With MACE-MPA-0 (machine-learned potential), we obtain for tetragonal PbHfO2S [#123] an energy of formation of -2.12 eV/atom.
With DFT (PBEsol), we obtain for rhombohedral In2Ga2P3As [#160] (remark: doubtful: the gap is so narrow that the bands may be inverted) a hole mass (harmonic mean over directions) of 0.091 m_e.
With HSE06@PBE, we obtain for gray selenium (-2.25% axial strain along [11-20] at fixed cross-section) a computed smallest direct gap of 1.623 eV. Measurements on unstrained Se (P3221) find a smallest direct gap of 1.95 eV (at an unstated temperature).
With HSE03, we obtain for Ga2AlN3 [P63mc] a computed band gap of 3.81 eV. In experiments on Ga2AlN3 (alloy, P63mc), the band gap is 4.09 eV (film, photoluminescence peak).